Computed values

| Compound | Symmetry | lab value | Theory | ΔH_f [eV/atom] |
|---|---|---|---|---|
| intermetallic Nb5Ga3 | I4/mcm, No. 140 | formation enthalpy -212 kJ/mol (give or take 0.018, by direct synthesis calorimetry) | BLYP | -0.23 |